Relaxed structures from a DFT study of Pt on Bi's site in Bi2Se3 (R-3m)

They can include metastable forms and reference structures, such as a clean host or a free molecule. Learned potentials proposed many of the starting structures, and made any amorphous part.

A periodic cell (Bi19PtSe30, charge +1), relaxed in r2SCAN+rVV10 with forces of up to 0.14 eV/Å left:
50
Lattice="-10.3616 3.5894 0 -4.1447 -4.7858 -9.76 -6.217 -5.9823 9.76" pbc="T T T"
Se -4.167 -4.79 -9.741
Bi -12.409 -2.387 -7.766
Bi -8.287 -2.413 -7.791
Se -14.515 -3.58 -6.26
Se -10.34 -3.62 -6.239
Se -6.238 -3.611 -6.237
Se -12.405 0.046 -6.228
Se -16.6 -4.815 -3.485
Se -12.466 -4.806 -3.46
Se -8.302 -4.807 -3.471
Se -14.509 -1.214 -3.489
Se -10.31 -1.214 -3.458
Se -6.234 -1.186 -3.47
Bi -4.138 -2.38 -1.961
Bi -18.665 -5.964 -1.896
Bi -14.531 -6.012 -1.946
Bi -10.374 -5.997 -1.891
Bi -6.231 -5.996 -1.941
Bi -12.445 -2.411 -1.932
Bi -8.315 -2.385 -1.944
Bi -10.337 1.238 -1.925
Se -16.588 -7.167 0.028
Se -12.445 -7.173 0.023
Se -8.303 -7.201 0.009
Se -10.344 -3.58 0.011
Se -8.304 -0.005 0.023
Se -4.163 -0.006 -0.003
Se -5.989 -3.711 0.136
Se -14.487 -3.338 0.159
Se -12.661 -0.121 0.157
Pt -14.514 -1.194 1.607
Bi -16.549 -4.769 1.936
Bi -12.446 -4.773 1.932
Bi -8.26 -4.771 1.934
Bi -10.394 -1.19 1.933
Bi -6.221 -1.242 1.925
Bi -2.071 -1.23 1.93
Bi -10.366 -8.362 2.004
Se -5.866 -5.778 3.209
Se -4.15 -2.792 3.192
Se -12.788 -2.191 3.193
Se -14.493 -5.968 3.492
Se -10.333 -5.94 3.531
Se -8.315 -2.401 3.493
Se -8.243 -7.161 6.265
Se -14.565 -3.622 6.291
Se -6.224 -3.593 6.295
Se -10.41 -3.543 6.28
Bi -12.455 -4.789 7.881
Bi -8.284 -4.767 7.861

A periodic cell (Bi19PtSe30, charge +3), relaxed in r2SCAN+rVV10 with forces of up to 0.15 eV/Å left:
50
Lattice="-10.3616 3.5894 0 -4.1447 -4.7858 -9.76 -6.217 -5.9823 9.76" pbc="T T T"
Bi -8.275 -2.482 -7.779
Bi -12.369 -2.338 -7.721
Se -10.328 -3.629 -6.219
Se -6.206 -3.616 -6.233
Se -14.488 -3.531 -6.233
Se -12.376 0.075 -6.221
Se -16.601 -4.802 -3.5
Se -12.469 -4.81 -3.47
Se -8.315 -4.791 -3.503
Se -14.488 -1.207 -3.523
Se -10.303 -1.217 -3.479
Se -6.225 -1.165 -3.488
Bi -14.533 -5.977 -1.962
Bi -6.242 -5.99 -1.955
Bi -12.501 -2.383 -1.998
Bi -8.307 -2.401 -1.995
Bi -4.125 -2.368 -1.966
Bi -10.367 -6.006 -1.909
Bi -18.66 -5.938 -1.888
Bi -10.378 1.228 -1.937
Se -10.374 -10.753 0
Se -8.28 -7.169 0.009
Se -12.44 -7.147 0.038
Se -4.141 -0.016 -0.025
Se -16.591 -7.143 0.068
Se -5.992 -3.677 0.092
Se -10.259 -3.623 0.132
Se -14.492 -3.297 0.113
Se -12.631 -0.103 0.112
Se -8.434 -0.033 0.141
Pt -14.503 -1.1 1.509
Bi -16.529 -4.864 1.88
Bi -12.551 -4.887 1.896
Bi -8.436 -4.687 1.876
Bi -6.176 -1.225 1.909
Bi -2.032 -1.196 1.909
Bi -10.267 -1.04 1.928
Bi -10.348 -8.365 1.979
Se -4.131 -2.736 3.146
Se -15.712 -2.296 3.367
Se -13.364 -2.345 3.397
Se -14.522 -6.057 3.491
Se -10.399 -5.91 3.483
Se -8.304 -2.346 3.464
Se -8.215 -7.128 6.23
Se -6.213 -3.579 6.273
Se -10.44 -3.548 6.263
Se -14.546 -3.649 6.372
Bi -12.38 -4.791 7.844
Bi -8.243 -4.785 7.843

A periodic cell (Bi19PtSe30, charge -1), relaxed in r2SCAN+rVV10:
50
Lattice="-10.3616 3.5894 0 -4.1447 -4.7858 -9.76 -6.217 -5.9823 9.76" pbc="T T T"
Se -4.16 -4.776 -9.748
Bi -12.457 -2.373 -7.821
Bi -8.295 -2.377 -7.812
Se -10.373 -3.521 -6.253
Se -6.19 -3.525 -6.262
Se -12.399 0.077 -6.288
Se -14.516 -3.582 -6.235
Se -16.625 -4.79 -3.48
Se -12.424 -4.785 -3.487
Se -14.474 -1.214 -3.468
Se -8.285 -4.743 -3.426
Se -6.24 -1.258 -3.425
Se -10.274 -1.232 -3.383
Bi -14.533 -5.972 -1.955
Bi -18.694 -5.974 -1.876
Bi -10.388 -5.991 -1.928
Bi -6.203 -5.993 -1.914
Bi -12.439 -2.415 -1.874
Bi -4.124 -2.414 -1.893
Bi -8.277 -2.404 -1.846
Bi -10.306 1.212 -1.84
Se -14.488 -3.78 -0.152
Se -16.58 -7.184 -0.004
Se -12.45 -7.192 -0.024
Se -8.277 -7.165 -0.014
Se -10.357 -3.606 0.031
Se -4.165 -0.023 0.028
Se -8.312 0.008 0.083
Se -5.937 -3.729 0.229
Se -12.694 -0.164 0.225
Pt -14.499 -1.231 1.619
Bi -10.356 -8.333 1.935
Bi -16.534 -4.726 1.895
Bi -12.463 -4.737 1.908
Bi -10.406 -1.182 1.949
Bi -8.219 -4.751 1.96
Bi -6.131 -1.231 2.096
Bi -2.172 -1.225 2.081
Se -5.832 -5.764 3.168
Se -12.809 -2.196 3.169
Se -14.508 -5.956 3.483
Se -10.346 -5.956 3.488
Se -8.313 -2.405 3.552
Se -4.137 -2.136 3.718
Se -10.434 -3.766 6.223
Se -8.236 -7.242 6.31
Se -14.568 -3.629 6.321
Se -6.246 -3.622 6.284
Bi -8.344 -4.799 7.822
Bi -12.424 -4.814 7.875

A periodic cell (Bi19PtSe30, charge -1, atomic moments summing to 1.5 μB), relaxed in r2SCAN+rVV10:
50
Lattice="-10.3616 3.5894 0 -4.1447 -4.7858 -9.76 -6.217 -5.9823 9.76" pbc="T T T"
Se -4.157 -4.781 -9.756
Bi -12.429 -2.4 -7.816
Bi -8.284 -2.392 -7.817
Se -14.519 -3.593 -6.287
Se -10.345 -3.592 -6.276
Se -6.235 -3.59 -6.268
Se -12.418 0.023 -6.271
Se -16.594 -4.802 -3.46
Se -12.451 -4.804 -3.461
Se -8.295 -4.815 -3.474
Se -14.509 -1.207 -3.475
Se -6.216 -1.199 -3.462
Se -10.313 -1.225 -3.424
Bi -18.684 -5.989 -1.903
Bi -10.372 -5.989 -1.914
Bi -6.214 -5.986 -1.919
Bi -14.529 -5.921 -1.878
Bi -12.432 -2.397 -1.904
Bi -8.246 -2.417 -1.904
Bi -4.14 -2.391 -1.929
Bi -10.4 1.178 -1.864
Se -16.589 -7.181 0.002
Se -12.431 -7.183 0.002
Se -8.3 -7.189 -0.001
Se -10.352 -3.587 -0.011
Se -8.297 -0.008 0.001
Se -4.155 0.003 -0.004
Se -6.023 -3.696 0.134
Se -14.495 -3.445 0.075
Se -12.604 -0.101 0.121
Pt -14.518 -1.191 1.686
Bi -8.231 -4.785 1.945
Bi -16.554 -4.726 1.943
Bi -12.443 -4.735 1.931
Bi -6.198 -1.255 1.938
Bi -10.413 -1.216 1.927
Bi -2.109 -1.246 1.932
Bi -10.368 -8.357 1.969
Se -12.708 -2.237 3.207
Se -5.97 -5.838 3.25
Se -4.146 -2.643 3.255
Se -14.494 -5.955 3.477
Se -10.345 -5.95 3.499
Se -8.293 -2.407 3.486
Se -8.267 -7.178 6.285
Se -14.567 -3.619 6.323
Se -6.226 -3.595 6.285
Se -10.402 -3.544 6.307
Bi -8.311 -4.762 7.829
Bi -12.461 -4.768 7.865

A periodic cell (Bi19PtSe30, atomic moments summing to 0.7 μB), relaxed in r2SCAN+rVV10 with forces of up to 0.20 eV/Å left:
50
Lattice="-10.3616 3.5894 0 -4.1447 -4.7858 -9.76 -6.217 -5.9823 9.76" pbc="T T T"
Se -4.172 -4.788 -9.738
Bi -12.417 -2.39 -7.78
Bi -8.287 -2.408 -7.796
Se -14.523 -3.587 -6.267
Se -10.348 -3.607 -6.245
Se -6.24 -3.607 -6.237
Se -12.402 0.043 -6.247
Se -16.61 -4.814 -3.483
Se -12.461 -4.808 -3.474
Se -8.304 -4.823 -3.484
Se -14.515 -1.215 -3.485
Se -6.224 -1.186 -3.48
Se -10.322 -1.211 -3.438
Bi -18.674 -5.97 -1.896
Bi -14.529 -5.967 -1.922
Bi -10.374 -5.994 -1.897
Bi -6.227 -5.993 -1.931
Bi -12.441 -2.41 -1.93
Bi -8.266 -2.418 -1.92
Bi -4.153 -2.386 -1.949
Bi -10.353 1.214 -1.915
Se -16.589 -7.17 0.025
Se -12.443 -7.18 0.022
Se -8.312 -7.193 0.004
Se -10.345 -3.588 0
Se -8.3 -0.004 0.015
Se -4.166 -0.006 -0.004
Se -6.036 -3.684 0.104
Se -14.487 -3.363 0.139
Se -12.667 -0.12 0.152
Pt -14.496 -1.188 1.626
Bi -16.536 -4.751 1.919
Bi -8.246 -4.768 1.92
Bi -12.435 -4.748 1.944
Bi -10.406 -1.212 1.949
Bi -6.213 -1.248 1.927
Bi -2.098 -1.237 1.939
Bi -10.364 -8.364 1.993
Se -5.854 -5.765 3.189
Se -4.158 -2.744 3.214
Se -12.721 -2.229 3.233
Se -14.501 -5.965 3.485
Se -10.317 -5.948 3.519
Se -8.308 -2.406 3.496
Se -8.254 -7.171 6.278
Se -14.577 -3.623 6.296
Se -6.225 -3.593 6.288
Se -10.404 -3.537 6.307
Bi -12.457 -4.792 7.879
Bi -8.294 -4.764 7.857

A periodic cell (Bi37PtSe57, atomic moments summing to 0.8 μB), relaxed in r2SCAN+rVV10:
95
Lattice="-4.1447 9.5717 -9.76 -14.5063 3.5894 0 -4.1447 11.9646 9.76" pbc="T T T"
Se -4.157 9.577 -9.752
Bi -16.587 11.95 -7.832
Bi -12.441 11.973 -7.825
Bi -8.297 11.964 -7.824
Se -4.148 7.16 -6.298
Se -14.513 10.76 -6.295
Se -10.368 10.759 -6.291
Se -6.222 10.759 -6.295
Se -16.576 14.345 -6.295
Se -12.422 14.374 -6.287
Se -8.292 14.358 -6.293
Se -10.363 5.978 -3.459
Se -16.585 9.555 -3.457
Se -12.429 9.57 -3.46
Se -8.287 9.572 -3.46
Se -4.138 9.568 -3.477
Se -6.221 13.172 -3.472
Se -12.462 16.743 -3.486
Se -16.568 16.756 -3.451
Se -8.295 16.762 -3.461
Se -6.201 5.977 -3.445
Se -14.51 13.18 -3.449
Se -10.348 13.161 -3.446
Bi -12.425 4.787 -1.909
Bi -8.286 4.794 -1.903
Bi -4.132 4.78 -1.917
Bi -14.481 8.37 -1.906
Bi -10.354 8.373 -1.914
Bi -6.207 8.389 -1.923
Bi -8.237 11.945 -1.89
Bi -16.561 11.953 -1.937
Bi -12.403 11.968 -1.907
Bi -10.344 15.536 -1.901
Bi -18.66 15.566 -1.944
Bi -14.485 15.572 -1.932
Bi -6.217 15.574 -1.924
Bi -16.58 19.17 -1.922
Bi -12.43 19.167 -1.897
Bi -8.296 19.151 -1.921
Se -10.359 3.587 0.01
Se -6.216 3.605 0.015
Se -2.07 3.583 0.006
Se -12.434 7.173 0.001
Se -8.282 7.179 -0.001
Se -6.157 10.73 0.024
Se -14.5 10.751 -0.008
Se -10.352 10.769 -0.004
Se -12.429 14.354 -0.002
Se -8.295 14.355 -0.009
Se -14.528 17.948 0.004
Se -10.365 17.941 0.015
Se -18.646 17.954 -0.018
Se -20.734 21.536 0.001
Se -16.575 21.547 0.001
Se -12.448 21.524 0.015
Se -4.145 7.449 0.186
Se -16.805 14.218 0.169
Pt -4.13 9.563 1.639
Bi -14.517 5.986 1.932
Bi -10.355 5.977 1.938
Bi -6.187 6.014 1.912
Bi -16.585 9.608 1.946
Bi -12.425 9.554 1.937
Bi -8.247 9.58 1.898
Bi -10.384 13.147 1.93
Bi -6.213 13.104 1.889
Bi -16.609 16.703 1.907
Bi -12.457 16.732 1.919
Bi -8.291 16.724 1.924
Bi -18.673 20.314 1.933
Bi -14.542 20.315 1.943
Bi -10.379 20.321 1.925
Bi -14.549 13.126 1.951
Se -5.883 8.574 3.189
Se -18.667 15.173 3.159
Se -16.754 12.059 3.292
Se -14.492 8.385 3.482
Se -10.321 8.373 3.461
Se -12.433 11.941 3.486
Se -8.278 11.962 3.457
Se -14.528 15.537 3.463
Se -10.373 15.549 3.464
Se -6.198 15.515 3.469
Se -16.62 19.113 3.484
Se -12.448 19.127 3.467
Se -14.521 10.796 6.29
Se -10.345 10.802 6.313
Se -6.239 10.789 6.314
Se -16.59 14.364 6.302
Se -12.434 14.365 6.311
Se -8.29 14.424 6.338
Se -18.653 17.92 6.301
Bi -14.512 13.177 7.847
Bi -10.377 13.175 7.881
Bi -6.195 13.177 7.885

A periodic cell (Bi37PtSe57, charge +1), relaxed in r2SCAN+rVV10:
95
Lattice="-4.1447 9.5717 -9.76 -14.5063 3.5894 0 -4.1447 11.9646 9.76" pbc="T T T"
Se -4.149 9.582 -9.743
Bi -6.215 8.369 -7.804
Bi -16.572 11.96 -7.806
Bi -12.429 11.973 -7.804
Bi -8.289 11.957 -7.802
Se -4.137 7.171 -6.257
Se -14.502 10.763 -6.258
Se -10.361 10.756 -6.254
Se -6.212 10.763 -6.254
Se -16.569 14.357 -6.254
Se -8.279 14.363 -6.27
Se -12.408 14.384 -6.246
Se -10.354 5.977 -3.478
Se -6.202 5.974 -3.478
Se -16.571 9.558 -3.485
Se -12.422 9.564 -3.476
Se -8.281 9.573 -3.478
Se -4.129 9.567 -3.499
Se -10.302 13.134 -3.453
Se -14.472 13.16 -3.481
Se -6.216 13.156 -3.48
Se -16.552 16.75 -3.489
Se -12.429 16.736 -3.462
Se -8.307 16.753 -3.474
Bi -4.133 4.763 -1.951
Bi -16.556 11.955 -1.958
Bi -18.638 15.562 -1.955
Bi -14.461 15.57 -1.967
Bi -12.421 4.776 -1.918
Bi -8.291 4.783 -1.914
Bi -14.485 8.354 -1.928
Bi -10.357 8.36 -1.911
Bi -6.209 8.369 -1.95
Bi -12.423 11.935 -1.888
Bi -8.294 11.969 -1.949
Bi -10.327 15.559 -1.87
Bi -6.216 15.569 -1.916
Bi -8.282 19.148 -1.923
Bi -16.581 19.16 -1.929
Bi -12.43 19.176 -1.896
Se -10.349 3.588 0.017
Se -6.202 3.606 0.018
Se -2.069 3.597 0.014
Se -12.427 7.176 0.011
Se -8.274 7.182 0.005
Se -14.486 10.749 -0.011
Se -10.338 10.764 0.019
Se -12.447 14.349 0.012
Se -8.29 14.337 0.022
Se -18.65 17.946 -0.013
Se -14.524 17.933 -0.002
Se -10.357 17.931 0.018
Se -20.73 21.53 0.011
Se -16.572 21.541 0.006
Se -12.442 21.522 0.021
Se -4.127 7.437 0.165
Se -5.981 10.637 0.165
Se -16.791 14.223 0.161
Pt -4.141 9.567 1.617
Bi -6.187 5.997 1.915
Bi -16.596 9.58 1.922
Bi -8.258 9.578 1.924
Bi -6.21 13.122 1.919
Bi -14.531 13.168 1.92
Bi -16.583 16.718 1.911
Bi -14.505 5.993 1.959
Bi -10.349 5.985 1.959
Bi -12.425 9.564 1.969
Bi -10.383 13.152 1.97
Bi -12.435 16.745 1.953
Bi -8.277 16.733 1.96
Bi -18.655 20.321 1.953
Bi -14.524 20.319 1.959
Se -5.873 8.568 3.186
Se -16.909 12.152 3.183
Se -18.648 15.163 3.183
Se -14.511 8.404 3.516
Se -10.321 8.369 3.519
Se -12.472 11.954 3.518
Se -8.28 11.965 3.495
Se -14.522 15.542 3.487
Se -6.189 15.521 3.509
Se -10.368 15.554 3.511
Se -16.607 19.105 3.51
Se -12.438 19.137 3.506
Se -14.534 10.783 6.267
Se -10.35 10.788 6.286
Se -6.224 10.773 6.287
Se -16.583 14.353 6.275
Se -12.435 14.356 6.287
Se -8.284 14.406 6.304
Se -18.646 17.902 6.273
Bi -14.514 13.169 7.839
Bi -10.383 13.165 7.864
Bi -6.191 13.154 7.866

A periodic cell (Bi19PtSe30, charge -1), relaxed in r2SCAN+rVV10 with forces of up to 0.25 eV/Å left:
50
Lattice="-10.3616 3.5894 0 -4.1447 -4.7858 -9.76 -6.217 -5.9823 9.76" pbc="T T T"
Bi -12.466 -2.379 -7.878
Bi -8.298 -2.381 -7.852
Se -14.528 -3.59 -6.293
Se -10.392 -3.534 -6.317
Se -6.197 -3.54 -6.312
Se -12.407 0.058 -6.349
Se -16.637 -4.797 -3.514
Se -12.427 -4.8 -3.519
Se -14.478 -1.228 -3.484
Se -8.283 -4.761 -3.441
Se -10.293 -1.269 -3.395
Se -6.246 -1.285 -3.448
Bi -14.545 -5.985 -1.994
Bi -10.392 -5.991 -1.958
Bi -18.712 -5.974 -1.916
Bi -6.204 -6.015 -1.939
Bi -12.453 -2.447 -1.895
Bi -8.285 -2.41 -1.864
Bi -4.147 -2.423 -1.928
Bi -10.321 1.213 -1.888
Se -14.5 -3.821 -0.181
Se -16.59 -7.202 -0.06
Se -12.462 -7.212 -0.076
Se -8.277 -7.189 -0.05
Se -10.368 -3.623 -0.002
Se -8.346 -0.002 0.026
Se -4.173 -0.023 -0.026
Se -5.933 -3.756 0.23
Se -12.716 -0.189 0.233
Pt -14.505 -1.201 1.664
Bi -10.368 -8.346 1.883
Bi -8.218 -4.756 1.928
Bi -16.533 -4.738 1.861
Bi -12.464 -4.748 1.877
Bi -10.422 -1.195 1.912
Bi -6.149 -1.233 2.03
Bi -2.175 -1.235 2.021
Se -5.859 -5.791 3.156
Se -12.799 -2.217 3.153
Se -14.51 -5.966 3.446
Se -10.36 -5.981 3.43
Se -8.306 -2.416 3.504
Se -4.152 -2.155 3.624
Se -10.455 -3.781 6.182
Se -6.252 -3.614 6.239
Se -8.275 -7.261 6.275
Se -14.587 -3.646 6.282
Bi -12.44 -4.824 7.826
Bi -8.355 -4.804 7.751
Se -6.245 -5.99 9.708

A periodic cell (Bi37PtSe57, charge -1), relaxed in r2SCAN+rVV10:
95
Lattice="-4.1447 9.5717 -9.76 -14.5063 3.5894 0 -4.1447 11.9646 9.76" pbc="T T T"
Se -4.145 9.563 -9.751
Bi -12.432 11.982 -7.863
Bi -8.307 11.965 -7.866
Bi -16.595 11.971 -7.842
Se -4.154 7.186 -6.294
Se -14.495 10.791 -6.301
Se -10.361 10.782 -6.315
Se -6.236 10.767 -6.308
Se -16.589 14.361 -6.296
Se -12.382 14.379 -6.318
Se -8.288 14.36 -6.323
Se -10.371 5.985 -3.458
Se -6.24 5.994 -3.488
Se -16.544 9.596 -3.475
Se -12.424 9.578 -3.434
Se -8.27 9.577 -3.422
Se -4.137 9.57 -3.432
Se -10.292 13.114 -3.391
Se -6.218 13.138 -3.41
Se -14.49 13.153 -3.419
Se -16.58 16.714 -3.406
Se -12.476 16.689 -3.443
Se -8.301 16.723 -3.427
Bi -4.134 4.787 -1.979
Bi -12.446 4.794 -1.917
Bi -8.28 4.781 -1.93
Bi -14.507 8.364 -1.896
Bi -10.353 8.369 -1.903
Bi -6.189 8.355 -1.886
Bi -16.573 11.949 -1.889
Bi -12.431 11.934 -1.855
Bi -8.282 11.958 -1.886
Bi -18.649 15.541 -1.865
Bi -14.489 15.548 -1.889
Bi -6.218 15.551 -1.862
Bi -16.578 19.134 -1.875
Bi -12.461 19.121 -1.888
Bi -8.299 19.138 -1.918
Bi -10.325 15.536 -1.824
Se -4.137 6.958 -0.173
Se -10.371 3.587 -0.009
Se -6.208 3.569 -0.042
Se -2.084 3.556 -0.039
Se -12.428 7.169 0.013
Se -8.289 7.158 -0.01
Se -10.347 10.749 0.029
Se -14.485 10.786 0.025
Se -12.437 14.343 0.05
Se -8.318 14.353 0.038
Se -18.672 17.932 0.042
Se -10.392 17.935 0.011
Se -14.515 17.952 0.017
Se -20.729 21.525 0.021
Se -16.603 21.527 0.009
Se -12.43 21.522 -0.028
Se -5.944 10.593 0.241
Se -16.839 14.203 0.232
Pt -4.141 9.512 1.616
Bi -14.532 5.988 1.906
Bi -10.358 5.982 1.94
Bi -6.176 6.026 1.87
Bi -16.631 9.604 1.871
Bi -8.224 9.569 1.916
Bi -14.585 13.156 1.939
Bi -12.489 16.735 1.949
Bi -8.309 16.735 1.941
Bi -18.665 20.35 1.943
Bi -14.535 20.331 1.911
Bi -10.377 20.334 1.921
Bi -12.432 9.557 1.971
Bi -10.374 13.129 1.976
Bi -6.129 13.119 2.071
Bi -16.711 16.708 2.076
Se -16.954 12.129 3.143
Se -5.844 8.552 3.158
Se -10.334 8.348 3.484
Se -14.554 8.393 3.451
Se -12.472 11.936 3.506
Se -8.284 11.906 3.502
Se -14.539 15.538 3.512
Se -10.381 15.542 3.486
Se -6.247 15.594 3.494
Se -16.567 19.189 3.489
Se -12.447 19.151 3.465
Se -18.667 15.791 3.698
Se -8.299 14.175 6.203
Se -14.541 10.749 6.324
Se -10.398 10.711 6.308
Se -6.224 10.696 6.293
Se -12.448 14.347 6.288
Se -16.599 14.353 6.3
Se -18.652 17.991 6.3
Bi -6.246 13.136 7.789
Bi -14.51 13.16 7.845
Bi -10.335 13.15 7.796

A periodic cell (Bi19PtSe30, charge -1), relaxed in r2SCAN+rVV10 with forces of up to 0.18 eV/Å left:
50
Lattice="-10.3616 3.5894 0 -4.1447 -4.7858 -9.76 -6.217 -5.9823 9.76" pbc="T T T"
Se -4.165 -4.788 -9.745
Bi -12.435 -2.394 -7.815
Bi -8.285 -2.385 -7.821
Se -14.535 -3.589 -6.277
Se -10.35 -3.615 -6.297
Se -6.265 -3.607 -6.272
Se -12.456 0.022 -6.281
Se -16.614 -4.805 -3.472
Se -12.472 -4.777 -3.464
Se -8.312 -4.84 -3.49
Se -14.562 -1.196 -3.484
Se -6.212 -1.155 -3.495
Se -10.524 -1.121 -3.525
Bi -4.164 -2.37 -1.952
Bi -10.419 1.185 -1.958
Bi -18.695 -5.979 -1.903
Bi -14.526 -5.98 -1.927
Bi -10.382 -5.973 -1.911
Bi -6.239 -5.977 -1.923
Bi -12.453 -2.355 -1.937
Bi -8.28 -2.395 -1.936
Se -6.348 -3.49 -0.171
Se -16.598 -7.156 0.009
Se -12.454 -7.168 -0.004
Se -8.324 -7.197 -0.01
Se -10.371 -3.562 -0.032
Se -8.297 0.01 -0.05
Se -4.165 0.018 -0.027
Se -14.521 -3.301 0.222
Se -12.716 -0.147 0.195
Pt -14.539 -1.19 1.65
Bi -8.213 -4.779 1.895
Bi -16.52 -4.732 1.926
Bi -6.206 -1.261 1.871
Bi -2.105 -1.276 1.914
Bi -10.372 -8.388 1.951
Bi -12.379 -4.694 2.019
Bi -10.433 -1.27 2.013
Se -5.892 -5.771 3.18
Se -4.17 -2.772 3.16
Se -10.271 -5.971 3.48
Se -14.492 -5.949 3.496
Se -8.244 -2.411 3.455
Se -12.283 -2.468 3.598
Se -8.287 -7.133 6.258
Se -14.609 -3.63 6.297
Se -6.226 -3.583 6.294
Se -10.362 -3.512 6.318
Bi -12.483 -4.789 7.875
Bi -8.299 -4.742 7.869

A periodic cell (Bi19PtSe30, charge +3), relaxed in HSE06:
50
Lattice="-10.3616 3.5894 0 -4.1447 -4.7858 -9.76 -6.217 -5.9823 9.76" pbc="T T T"
Bi -8.27 -2.485 -7.796
Bi -12.361 -2.342 -7.742
Se -10.326 -3.62 -6.264
Se -6.202 -3.615 -6.275
Se -14.476 -3.518 -6.271
Se -12.382 0.065 -6.265
Se -8.312 -4.773 -3.461
Se -14.482 -1.211 -3.483
Se -16.6 -4.792 -3.45
Se -12.482 -4.805 -3.427
Se -10.302 -1.218 -3.44
Se -6.223 -1.159 -3.445
Bi -14.541 -5.973 -1.955
Bi -12.509 -2.379 -1.982
Bi -8.307 -2.398 -1.988
Bi -10.366 -6.007 -1.903
Bi -6.247 -5.984 -1.938
Bi -18.664 -5.933 -1.874
Bi -4.131 -2.372 -1.937
Bi -10.377 1.231 -1.928
Se -10.382 -10.745 -0.011
Se -8.281 -7.172 0.001
Se -12.435 -7.134 0.039
Se -4.14 -0.018 -0.027
Se -16.592 -7.131 0.069
Se -5.973 -3.683 0.104
Se -10.249 -3.627 0.132
Se -14.495 -3.285 0.119
Se -12.643 -0.108 0.122
Se -8.435 -0.037 0.141
Pt -14.5 -1.111 1.505
Bi -16.528 -4.886 1.86
Bi -12.555 -4.904 1.876
Bi -8.454 -4.677 1.857
Bi -6.167 -1.231 1.889
Bi -2.03 -1.2 1.89
Bi -10.244 -1.023 1.909
Bi -10.35 -8.368 1.959
Se -4.128 -2.741 3.09
Se -15.697 -2.304 3.348
Se -14.521 -6.06 3.449
Se -10.402 -5.915 3.436
Se -13.38 -2.352 3.374
Se -8.294 -2.339 3.42
Se -8.222 -7.136 6.281
Se -6.222 -3.582 6.323
Se -10.45 -3.548 6.322
Se -14.551 -3.649 6.399
Bi -12.381 -4.79 7.85
Bi -8.238 -4.802 7.86

A periodic cell (Bi19PtSe30, charge +1), relaxed in HSE06:
50
Lattice="-10.3616 3.5894 0 -4.1447 -4.7858 -9.76 -6.217 -5.9823 9.76" pbc="T T T"
Bi -12.406 -2.391 -7.79
Bi -8.283 -2.412 -7.809
Se -14.513 -3.581 -6.307
Se -10.341 -3.614 -6.288
Se -6.236 -3.608 -6.282
Se -12.408 0.041 -6.276
Se -16.599 -4.808 -3.435
Se -12.471 -4.801 -3.418
Se -8.301 -4.795 -3.423
Se -14.508 -1.216 -3.447
Se -10.309 -1.222 -3.419
Se -6.232 -1.188 -3.427
Bi -18.668 -5.957 -1.878
Bi -14.533 -6.011 -1.929
Bi -10.377 -5.992 -1.875
Bi -6.235 -5.989 -1.927
Bi -12.449 -2.413 -1.912
Bi -8.319 -2.378 -1.927
Bi -4.144 -2.381 -1.941
Bi -10.34 1.239 -1.908
Se -16.592 -7.169 0.025
Se -12.442 -7.171 0.02
Se -8.303 -7.201 0.004
Se -10.345 -3.581 0.01
Se -8.301 -0.007 0.021
Se -4.165 -0.007 -0.003
Se -0.027 -0.004 0.011
Se -5.973 -3.719 0.155
Se -14.484 -3.322 0.174
Se -12.669 -0.128 0.171
Pt -14.508 -1.193 1.592
Bi -16.545 -4.774 1.92
Bi -12.445 -4.775 1.913
Bi -8.261 -4.768 1.917
Bi -10.392 -1.191 1.911
Bi -6.221 -1.245 1.905
Bi -2.067 -1.233 1.912
Bi -10.364 -8.361 1.985
Se -5.867 -5.78 3.146
Se -4.149 -2.787 3.133
Se -12.78 -2.194 3.134
Se -8.311 -2.403 3.449
Se -14.49 -5.967 3.453
Se -10.329 -5.944 3.487
Se -8.254 -7.168 6.318
Se -14.571 -3.632 6.343
Se -6.232 -3.589 6.346
Se -10.408 -3.537 6.334
Bi -12.455 -4.795 7.904
Bi -8.281 -4.77 7.882

A periodic cell (Bi19PtSe30, net moment 1 μB), relaxed in HSE06:
50
Lattice="-10.3616 3.5894 0 -4.1447 -4.7858 -9.76 -6.217 -5.9823 9.76" pbc="T T T"
Bi -12.411 -2.384 -7.805
Bi -8.283 -2.403 -7.814
Se -14.525 -3.59 -6.307
Se -10.345 -3.602 -6.305
Se -6.25 -3.61 -6.289
Se -12.422 0.034 -6.288
Se -16.6 -4.799 -3.434
Se -12.468 -4.788 -3.423
Se -8.292 -4.808 -3.428
Se -14.522 -1.207 -3.448
Se -10.37 -1.198 -3.415
Se -6.214 -1.187 -3.431
Bi -18.683 -5.966 -1.875
Bi -14.527 -5.993 -1.92
Bi -10.376 -5.988 -1.882
Bi -6.229 -5.983 -1.92
Bi -12.438 -2.391 -1.913
Bi -8.258 -2.409 -1.874
Bi -4.15 -2.381 -1.939
Bi -10.366 1.208 -1.931
Se -16.599 -7.172 0.017
Se -12.438 -7.19 -0.004
Se -8.312 -7.207 -0.007
Se -10.353 -3.58 -0.002
Se -6.166 -3.604 0.015
Se -8.28 0.006 -0.006
Se -4.163 0.01 -0.016
Se -0.023 0.005 0.004
Se -14.496 -3.315 0.208
Se -12.69 -0.149 0.205
Pt -14.493 -1.203 1.639
Bi -8.23 -4.773 1.906
Bi -16.523 -4.748 1.919
Bi -6.21 -1.257 1.881
Bi -2.086 -1.264 1.913
Bi -10.406 -1.226 1.945
Bi -10.364 -8.376 1.97
Bi -12.411 -4.75 1.95
Se -4.155 -2.773 3.144
Se -5.882 -5.783 3.154
Se -12.586 -2.306 3.291
Se -8.278 -2.415 3.444
Se -14.49 -5.958 3.459
Se -10.308 -5.959 3.477
Se -8.273 -7.172 6.307
Se -14.593 -3.643 6.334
Se -6.223 -3.582 6.331
Se -10.39 -3.514 6.339
Bi -12.468 -4.797 7.906
Bi -8.284 -4.755 7.878
